Task: estimate the r2SCAN meta-GGA result for VLaGe₃ [#194].
Answer: density 6.86 g/cm³, energy above competing phases -45 meV/atom, cohesive energy 4.69 eV/atom and states at Fermi level 0.12 per eV per atom

Q: What does PBEsol, at 300 K with vibrations give for PdLaGe [#62]?
A: The volume at 300 K with vibrations by PBEsol is 21.36 Å³ per atom.

Task: estimate the r²SCAN+rVV10 result for ZnAl2S4 [R-3m].
Answer: density 2.94 g/cm³ and cohesive energy 4.17 eV/atom
Experimentally, ZnAl2S4 (wurtzite, P63mc) has a density of 2.727 g/cm³ (prepared at 1100 C, X-ray diffraction).

Q: What does r2SCAN meta-GGA give for BeSrRb₂I₆ [#36] (temperature: 300)?
A: The lattice thermal conductivity in its best direction at 300 K by the Boltzmann equation in r2SCAN is 0.25 W/(m K), the mean lattice thermal conductivity with one isotope of each element at 300 K by the Boltzmann equation in r2SCAN is 0.23 W/(m K), the share of the heat-carrying phonons' scattering that is by four-phonon collisions at 300 K by the Boltzmann equation in r2SCAN is 17 % and the free path beyond which half of the heat is carried at 300 K by the Boltzmann equation in r2SCAN is 10.4 nm.

Task: estimate the r²SCAN+D4 result for NbZrS₆ [#6].
Answer: mean electron effective mass 0.82 electron masses

Task: estimate the r2SCAN meta-GGA result for Lu2WO3F6 [P3c1].
Answer: electronic permittivity 2.47, lowest optical vibration at Γ 46 cm⁻¹ and highest vibration at Γ, with the longitudinal shift 1030 cm⁻¹

Q: What does HSE06 (with PBE's spin-orbit coupling added) give for Ba2LuSbO6 [Fm-3m] (gap: HSE06, wavelength: 266, thickness: 500)?
A: The calculated excess of the least direct gap over the band gap with spin-orbit coupling is 0.00 eV.

Q: What does r2SCAN meta-GGA give for KSr2Ni3N3 [Pmmm]?
A: The spin polarisation of the current, negative for the minority spin is 0.0 % and the difference between the highest and the lowest plasma frequency is 7.12 eV.

Task: estimate the r2SCAN meta-GGA result for La₂CH [#166].
Answer: density 6.04 g/cm³, energy above competing phases 27 meV/atom and states at Fermi level 0.47 per eV per atom

Task: estimate the r2SCAN meta-GGA result for ZrSc₂S₄ [#12].
Answer: volume 20 Å³ per atom

Q: What does DFT (PBEsol) give for Ni₂CaP₂ [#139]?
A: The density is 5.28 g/cm³ and the states at Fermi level is 0.41 per eV per atom.

Q: What does HSE06 hybrid DFT give for cubic K2SiF6 [Fm-3m]?
A: The calculated least direct gap is 10.14 eV.
Experiment gives it an optical gap of 9.6 eV (powder, 7.3 K, exciton peak in synchrotron VUV luminescence excitation spectrum).

Q: What does HSE06 hybrid DFT give for KSnAsS [P3m1]?
A: The calculated band gap is 0.8 eV.

Q: What does r2SCAN meta-GGA give for NaNbN2 [P21/c]?
A: The volume is 12 Å³ per atom.

Task: estimate the r2SCAN meta-GGA result for rocksalt GeS [#225].
Answer: density 4.43 g/cm³, energy above competing phases 163 meV/atom and cohesive energy 3.56 eV/atom
As measured, GeS (Pnma) has a cohesive energy of 715 kJ/mol (heats of formation). As measured, GeS (amorphous) has a density of 3.31 g/cm³ (freshly precipitated powder).

Q: What does r²SCAN+rVV10 give for Cs2HgF4 [I4/mmm]?
A: The net magnetic moment is 0.0 μB per atom.